Formula; Symmetry; System; Method; Remark; Result; measured
tetragonal Al3NP2; P-4m2; [001] axis strained uniaxially by +3%; r2SCAN meta-GGA; -; theoretical electronic band gap 0.53 eV; -
tetragonal Fr2KSbH2F4; I4/mmm; -; r2SCAN+D4; -; "lowest optical-branch frequency at the BZ center (negative for an imaginary mode) -144.2 1/cm; mean clamped-ion dielectric constant 3.085; static refractive index n(0) averaged over directions 1.756; birefringence Δn (n_e − n_o) 0.254"; -
trigonal Y2Pt3PdZn2; P3m1; -; HSE06 hybrid DFT; -; density of states within about 0.2 eV of the Fermi energy 0.303 states/eV per atom; -
monoclinic Cd3HgS3Te; Cm; -; r2SCAN meta-GGA; -; Γ-point frequency of the computational cell's topmost phonon branch 275.6 1/cm; -
orthorhombic ScTaN2O; Pmc21; -; r2SCAN meta-GGA; -; mean atomic volume 12.1 Å³ per atom; -
rhombohedral ScInN2; R-3m; under 5 GPa pressure; HSE06 hybrid DFT; -; theoretical lowest direct bandgap 3.870 eV; -
tetragonal Rb2KTeF; P4/mmm; -; r2SCAN meta-GGA; -; "crystal density 3.671 g/cm3; average nearest-neighbour interatomic distance 2.937 angstrom; Rb–neighbour distance averaged over the 2 closest atoms 2.742 angstrom; K–neighbour distance averaged over the 2 closest atoms 2.682 angstrom"; -
2H-NbSe2; -; biaxially strained by +4.5% in the (0001) plane, cell otherwise fixed; HSE06+D3(BJ); -; theoretical electronic band gap 0.00 eV; unstrained NbSe2 (P63/mmc): band gap 0 eV (a metal, no gap)
Ga2Al2BAs5; R3m; +0.5% biaxial strain in the (10-10) plane; DFT (PBEsol); -; lowest optical-branch frequency at the BZ center (negative for an imaginary mode) 43.95 1/cm; -
AgCd2InSe4; I-42m; -; HSE06 hybrid DFT; -; theoretical electronic band gap 1.18 eV; -
tetragonal Sr3Al2S6; I4/mmm; -; HSE06 hybrid DFT; -; effective mass of electrons 0.40 mₑ; -
Al6P5As; P-4m2; -; r2SCAN meta-GGA; without LO-TO splitting; highest optical phonon frequency at Γ 484 1/cm; -
KNaLi2Be4SbP3; Cm; -; DFT (PBEsol); -; "P–neighbour distance averaged over the 3 closest atoms 2.197 angstrom; Sb–neighbour distance averaged over the 3 closest atoms 2.397 angstrom"; -
trigonal Cd2Mg2SeTe3; P3m1; -; HSE06 hybrid DFT; -; theoretical electronic band gap 2.03 eV; -
rhombohedral Au2In2PbSb; R3m; -; DFT (PBEsol); -; lowest optical-branch frequency at the BZ center (negative for an imaginary mode) 29.11 1/cm; -
rhombohedral SrGaB2O6; R-3; (0001) in-plane biaxial strain of -1%; r2SCAN meta-GGA; without LO-TO splitting; highest optical phonon frequency at Γ 1250 1/cm; -
TiNbGaAl; Pmmm; +2% biaxial strain in the (100) plane, other dimensions held; r2SCAN meta-GGA; -; "average nearest-neighbour interatomic distance 2.828 angstrom; distance from aluminum to the closest atom in its first coordination shell 2.828 angstrom; first-shell Al bond distance (max.) 2.918 angstrom"; -
triclinic InGa2AlSb3As; P1; -; HISS; -; mean atomic volume 28.3 Å³ per atom; -
monoclinic Si2SnGe; Cc; [001] axis strained uniaxially by +1%; HSE06 hybrid DFT; -; "theoretical lowest direct bandgap 1.073 eV; strain energy 0.977 meV atom⁻¹; σ (uniaxial, tension positive) 1.307 GPa"; -
Ti2PtNiGe2; P-4m2; -; PET-OMat-S (machine-learned potential); without LO-TO splitting; highest optical phonon frequency at Γ 284 1/cm; -
orthorhombic Rh2Ni3; Immm; (100) in-plane biaxial strain of -1%; r2SCAN meta-GGA; without LO-TO splitting; highest optical phonon frequency at Γ 253 1/cm; -
tetragonal KNaLiVS4; I-4; -; r2SCAN meta-GGA; without LO-TO splitting; highest optical phonon frequency at Γ 471 1/cm; -
trigonal MoSnSSe3; P3m1; -; rVV10; -; "elastic stiffness constant C33 43.33 GPa; elastic stiffness constant C44 4.23 GPa; Hill-averaged Poisson ratio 0.352"; -
cubic Mn3ZnC; Pm-3m; biaxially strained by +2.4% in the (110) plane, cell otherwise fixed; PBEsol+DMFT; -; theoretical electronic band gap 0.00 eV; -